Computed values

[r²SCAN] orthorhombic Nd2B3C2 (No. 65): volume = 13.4 Å³/atom
[r²SCAN] Cs3Ag (Cmcm), no spin: volume = 79.5 Å³/atom
[HSEsol] tetragonal Hf2ZrGeO8 (No. 121): volume = 10.6 Å³/atom
[r²SCAN+rVV10] orthorhombic GeRuSe (No. 31): volume = 17.1 Å³/atom
[r²SCAN+rVV10] orthorhombic Cs2Te3 (No. 36): volume = 44.8 Å³/atom
[r²SCAN+rVV10] trigonal Mo8BS16Br3 (No. 147): volume = 19.9 Å³/atom
[r²SCAN] rhombohedral Y6Sc7Te14 (No. 148): volume = 28.1 Å³/atom
[HSE06] Sr2Pd3O8 (R-3m): volume = 13.8 Å³/atom
[r²SCAN] tetragonal CdIn3Sn2 (No. 123): volume = 26.1 Å³/atom
[HSE06] CsSn2As3 (P-4m2): volume = 32.0 Å³/atom
[r²SCAN+rVV10] tetragonal In5Bi3 (No. 140): volume = 28.2 Å³/atom
[r²SCAN+rVV10] triclinic Hg2In4O2SeS4Cl2 (No. 1): volume = 23.9 Å³/atom
[r²SCAN+rVV10] trigonal Sr2BiCoTi2O9 (No. 164): volume = 11.3 Å³/atom
[r²SCAN+rVV10] hexagonal Pb3Sn (No. 194): volume = 29.4 Å³/atom
[PBEsol] tetragonal Ti9Si7 (No. 121): volume = 14.6 Å³/atom
[r²SCAN] monoclinic Be2VBO6 (No. 5): volume = 8.8 Å³/atom
[r²SCAN+U] CaVO3 (P21/c): volume = 10.8 Å³/atom
[r²SCAN+rVV10] tetragonal LaSbTe (No. 129): volume = 31.1 Å³/atom
[r²SCAN] AlTa7N8 (Fm-3m): volume = 10.4 Å³/atom
[HSE06] hexagonal Ga3AlN4 (No. 186): volume = 11.1 Å³/atom
[r²SCAN+rVV10] cubic Cs7LiPb8 (No. 205): volume = 47.6 Å³/atom
[r²SCAN+rVV10] triclinic K3V5O14 (No. 2): volume = 14.7 Å³/atom; vs experiment: K3V5O14 (P31m): volume = 14.72 Å³/atom (100 K, diffraction)
[r²SCAN+rVV10] trigonal K6O2Se (No. 162): volume = 31.3 Å³/atom
[r²SCAN] tetragonal Dy3PaNi4B16 (No. 119): volume = 10.0 Å³/atom
[r²SCAN+U] Cu2Ta4O11 (C2/c): volume = 12.3 Å³/atom
[r²SCAN+rVV10] Zr2O3S (P4/nmm): volume = 12.3 Å³/atom
[r²SCAN] Ruddlesden-Popper Ba2ZrO4 (No. 139): volume = 16.9 Å³/atom; vs experiment: volume = 17.16 Å³/atom (diffraction)
[HSE06] trigonal Ba2LaAs2Cl (No. 164): volume = 34.1 Å³/atom
[r²SCAN] loellingite FeAs2: volume = 15.0 Å³/atom; vs experiment: volume = 15.24 Å³/atom (diffraction)
[r²SCAN] trigonal MoO2F2 (No. 147): volume = 15.8 Å³/atom
[HSE06] chalcopyrite BeSnAs2 (I-42d): volume = 22.1 Å³/atom
[r²SCAN+U] double perovskite Ba2MgMoO6: volume = 13.3 Å³/atom